Computed values

## chalcopyrite AgInSe2 [I-42d]
PET-OMAD-S+D3(BJ) (machine-learned potential) results
V/N: 26.4 A^3/atom
expt.: volume = 27.27 Å³/atom (diffraction)

## germanium carbide (GeC) [R$\bar{3}$m]
GGA-PBE results
V/N: 12.6 A^3/atom

## pyrochlore lanthanum zirconate
GGA-PBEsol results
V/N: 14.1 A^3/atom
expt.: volume = 14.35 Å³/atom (diffraction)

## MgZn$_{2}$S$_{2}$Se [P3m1]
GGA-PBEsol results
V/N: 21.4 A^3/atom

## InAlO$_{3}$ [R3c]
PW91 results
V/N: 10.5 A^3/atom

## PtNiSi$_{2}$ [Pmc2$_{1}$]
PET-OMat-S (machine-learned potential) results
V/N: 13.7 A^3/atom

## trigonal dititanium carbide [R$\bar{3}$m]
PET-MAD-S 1.6 (machine-learned potential) results
V/N: 13.3 A^3/atom

## Na3As-type lithium phosphide
SevenNet-l3i5+D3(BJ) (machine-learned potential) results
V/N: 13.8 A^3/atom
expt.: volume = 14.63 Å³/atom (167 K, diffraction)